zinc-blende AlAs (F-43m), +0.75% uniaxial strain along [111] | WC (remark: doubtful: the result may have an error that comes from the set-up or the analysis) | mean electron effective mass 0.31 electron masses [expt.: unstrained AlAs (F-43m): electron mass 0.71 m_e (low temperature)]
orthorhombic silicon diselenide | GW (G₀W₀@PBE) | calculated smallest direct gap 3.112 eV
h-BN (P63/mmc), -1% biaxial strain in the (0001) plane | GFN1-xTB (tight binding) | mean electron effective mass 0.71 electron masses
GeCrTe3, sheet, +4% biaxial strain in its plane | revPBE | largest spin moment on one atom 3.642 μB
ordered Sc₀.₇₅Ga₀.₂₅N (#47) | rev-vdW-DF2 | volume 11.0 Å³ per atom
ordered Si₀.₅Ge₀.₅ (#186), under biaxial strain of -4.5% in the (0001) plane | PBE | lowest optical phonon at the zone centre (negative if imaginary) 50.12 cm⁻¹
ordered Ga₀.₅Al₀.₅P (#115), uniaxial [100] strain of -1.5% | GFN1-xTB (tight binding) | energy relative to the unstrained cell 1.607 meV/atom | uniaxial stress, positive in tension -1.593 GPa
half-Heusler HoNiSb | r2SCAN | net magnetic moment 1.28 μB per atom
ordered Zr₀.₅Ti₀.₅O₂ (#119), under biaxial strain of -1% in the (001) plane | rigid-ion Morse (force field) (remark: without LO-TO splitting) | highest zone-center phonon frequency 979 cm⁻¹ [expt.: unstrained Zr0.5Ti0.5O2 (alloy, Pbcn): highest zone-centre phonon 799 cm⁻¹ (Raman spectroscopy)]
ordered PdGa₀.₅Al₁.₅ (#42) | PET-OMat-S (machine-learned potential) | lowest optical phonon at the zone centre (negative if imaginary) 68.11 cm⁻¹
rutile SnO2 (P42/mnm) | rigid-ion Morse (force field) | shear modulus (Hill average) 116.7 GPa | Young's modulus (Hill average) 296.1 GPa | elastic constant C11 302.1 GPa | elastic constant C12 187.9 GPa | elastic constant C13 131.3 GPa | elastic constant C33 421.6 GPa [expt.: shear modulus 101.8 GPa (rutile), Young's modulus 236 GPa (298 K), C11 262 GPa (single crystal, ultrasonic pulse superposition), C12 177.2 GPa (cassiterite (rutile structure), 298 K), C13 155.5 GPa (single crystal), C33 449 GPa (single crystal, ultrasonic pulse superposition)]
Au₆Cs₄S₅ (#157) | HSE06@PBE | calculated smallest direct gap 3.181 eV
YScInN3 (P3m1) | PBE | static dielectric constant 51.0
EuIn2SiGe (I4mm) | PBEsol | net magnetic moment 1.38 μB per atom
GaMnPt (#194), under biaxial strain of -2.4% in the (0001) plane | optB86b-vdW | calculated band gap 0.00 eV
ordered In₀.₅Ga₀.₅As (#8), uniaxial [010] strain of +2.4% | PBEsol (remark: doubtful: the gap is so narrow that the bands may be crossed or inverted) | calculated smallest direct gap 0.051 eV [expt.: In0.5Ga0.5As (alloy, F-43m): band gap 0.72 eV (polycrystal, 300 K, direct, n = 5e16 to 2.5e18 cm-3, photoconductivity)]